{"compound": "As1 Cd1 Cl1 Hg1", "space_group": "P3m1", "system": "at p = 0.5 GPa", "method": "PBE+D4", "electronic density of states near the Fermi level (within about 0.2 eV) [states/eV per atom]": 0.161}
{"compound": "BaSrZr2O6", "space_group": "P4/mmm", "method": "PBE", "calculated density [g cm⁻³]": 5.649, "mean NN distance [angstrom]": 2.263, "a [angstrom]": 4.198, "c-axis lattice parameter [angstrom]": 8.396, "average distance from the Zr site to its 6 nearest neighbors [angstrom]": 2.099}
{"compound": "tantalum niobium sulfide TaNb3S8", "space_group": "P3m1", "method": "PBE+D3(BJ)", "calculated density [g cm⁻³]": 5.426, "mean NN distance [angstrom]": 2.464, "a [angstrom]": 3.300, "c-axis lattice parameter [angstrom]": 23.24, "average distance from the S site to its 3 nearest neighbors [angstrom]": 2.465}
{"compound": "lead zirconium titanium oxide Pb2ZrTiO6", "space_group": "I4mm", "system": "+1.5% strain applied along the [001] axis", "method": "HSE06", "calculated minimum vertical band gap [eV]": 4.365}
{"compound": "W-Co-Al compound W2CoAl5", "space_group": "P4/mmm", "system": "[100] axis strained by +1.5%, remaining dimensions unchanged", "method": "PBEsol", "mean NN distance [angstrom]": 2.662, "smallest first-neighbour distance of tungsten [angstrom]": 2.662, "largest W–ligand distance in the first coordination shell [angstrom]": 2.861}
{"compound": "Ga4Al2NAs5", "space_group": "P3m1", "method": "PBEsol", "ΔE_f [eV per atom]": -0.2}
{"compound": "hafnium zirconium chromium nitride HfZrCrN3", "space_group": "Imm2", "system": "at p = 6 GPa", "method": "PBE", "remark": "doubtful", "electronic density of states near the Fermi level (within about 0.2 eV) [states/eV per atom]": 0.416}
{"compound": "trigonal Te", "space_group": "P3221", "method": "PET-OMat-S (machine-learned potential)", "remark": "without LO-TO splitting", "maximum zone-center phonon frequency (no LO-TO splitting) [cm^-1]": 134, "expt.": "highest zone-centre phonon = 142 cm⁻¹ (Raman)"}
{"compound": "Tm2Ni3Ge5", "space_group": "Ibam", "method": "PBE", "atomic volume [Å3/atom]": 16}
{"compound": "CsCl-type CoSi", "space_group": "Pm-3m", "method": "r2SCAN", "electronic density of states near the Fermi level (within about 0.2 eV) [states/eV per atom]": 0.344, "average band velocity magnitude at E_F [10⁵ m/s]": 3.397, "spin polarization near E_F [%]": -46.35, "maximum site-projected spin moment [Bohr magnetons]": 0.943}
{"compound": "Mn1 P2 S6 V1", "space_group": "C2", "method": "rVV10", "magnetization M [μB per atom]": 0.2}
{"compound": "magnesium cadmium lead oxide MgCdPb2O4", "space_group": "P4mm", "system": "at p = 4 GPa", "method": "LDA", "atomic volume [Å3/atom]": 15}
{"compound": "lithium manganese arsenide LiMnAs", "space_group": "P4/nmm", "system": "[110] axis strained by +2%, remaining dimensions unchanged", "method": "PET-OMat-S (machine-learned potential)", "total energy per atom referenced to zero strain [meV atom⁻¹]": 2.790, "applied uniaxial stress (σ > 0 for tension) [GPa]": 2.878}
{"compound": "Co-Pt-Cu compound CoPtCu", "space_group": "P3m1", "system": "(0001)-plane biaxial strain: +1.6%, cell clamped out of plane", "method": "MACE-MPA-0 (machine-learned potential)", "total energy per atom referenced to zero strain [meV atom⁻¹]": 9.095, "mean biaxial stress (tension positive) [GPa]": 6.592}
{"compound": "Cd2SbCl", "space_group": "R3m", "method": "PBE+D3(BJ)", "electronic density of states near the Fermi level (within about 0.2 eV) [states/eV per atom]": 0.186}
{"compound": "As1 Mn1 Sb1 V1", "space_group": "P3m1", "method": "r2SCAN", "remark": "doubtful: it includes the strain energy of another functional's geometry", "ΔE_f [eV per atom]": -0.3}
{"compound": "niobium vanadium phosphide NbVP2", "space_group": "Imm2", "method": "PBEsol", "average band velocity magnitude at E_F [10⁵ m/s]": 2.486}
{"compound": "barium tin titanium oxide Ba2SnTiO6", "space_group": "Fm-3m", "method": "MACE-MPA-0 (machine-learned potential)", "ΔE_f [eV per atom]": -2.8}
{"compound": "strontium calcium zirconium oxide SrCaZr2O6", "space_group": "I-42m", "system": "-1% strain applied along the [001] axis", "method": "PBEsol", "total energy per atom referenced to zero strain [meV atom⁻¹]": 1.513, "applied uniaxial stress (σ > 0 for tension) [GPa]": -3.481}
{"compound": "Fe-Mn-Pt-Ni compound Fe3MnPtNi", "space_group": "P4mm", "method": "PBEsol", "remark": "doubtful", "a [angstrom]": 2.559, "c-axis lattice parameter [angstrom]": 10.63, "calculated density [g cm⁻³]": 11.36, "mean NN distance [angstrom]": 2.486, "smallest first-neighbour distance of nickel [angstrom]": 2.481, "largest Ni–ligand distance in the first coordination shell [angstrom]": 2.559}
{"compound": "Re2 Se3 Te1", "space_group": "P3m1", "method": "optB88-vdW", "remark": "doubtful: it includes the strain energy of another functional's geometry", "ΔE_f [eV per atom]": 0.0}
{"compound": "C1 N1 Nb1 Ta1", "space_group": "Pmm2", "system": "-2% strain applied along the [010] axis", "method": "PBE", "largest N–ligand distance in the first coordination shell [angstrom]": 2.257, "⟨ε_⊥⟩ [%]": 0.327}
{"compound": "Ti2S3Se", "system": "sheet", "method": "PW91", "remark": "doubtful", "electronic density of states near the Fermi level (within about 0.2 eV) [states/eV per atom]": 0.157}
{"compound": "HfZrO4", "system": "sheet", "method": "PBEsol", "calculated band-gap energy [eV]": 4.5}
{"compound": "lead mercury sulfide PbHgS2", "space_group": "R3m", "system": "at p = 4.5 GPa", "method": "r2SCAN+D3(BJ)", "calculated band-gap energy [eV]": 0.4}
{"compound": "Ni3Al4", "space_group": "C2/m", "method": "PBEsol", "mean first-shell distance at the Al site [angstrom]": 2.465}
{"compound": "Br3 Cu1 P1 Rb4", "space_group": "P-6m2", "method": "RPBE", "electronic density of states near the Fermi level (within about 0.2 eV) [states/eV per atom]": 0.261, "maximum site-projected spin moment [Bohr magnetons]": 0.001}
{"compound": "Ni-Mo compound NiMo", "space_group": "Pm-3m", "method": "MACE-MPA-0 (machine-learned potential)", "remark": "without LO-TO splitting", "maximum zone-center phonon frequency (no LO-TO splitting) [cm^-1]": 123}
{"compound": "indium niobium carbide InNbC2", "space_group": "P6_3mc", "system": "at the lattice parameters of InVC2", "method": "PBEsol", "harmonic mean of the directional hole effective masses [m_0]": 0.632}
{"compound": "IrO2", "space_group": "P42/mnm", "system": "-3% uniaxial strain along [110]", "method": "r2SCAN", "remark": "without LO-TO splitting", "maximum zone-center phonon frequency (no LO-TO splitting) [cm^-1]": 827, "expt.": "unstrained IrO2 (rutile, P42/mnm): highest zone-centre phonon = 752 cm⁻¹ (Raman scattering)"}
{"compound": "copper tin oxide CuSnO2", "space_group": "P4mm", "system": "(001) plane strained biaxially by -0.5%", "method": "rev-vdW-DF2", "atomic volume [Å3/atom]": 16}
{"compound": "magnesium zinc oxide MgZnO2", "space_group": "R-3m", "system": "(0001) plane strained biaxially by -3%", "method": "PBEsol", "total energy per atom referenced to zero strain [meV atom⁻¹]": 20.94, "mean biaxial stress (tension positive) [GPa]": -12.04}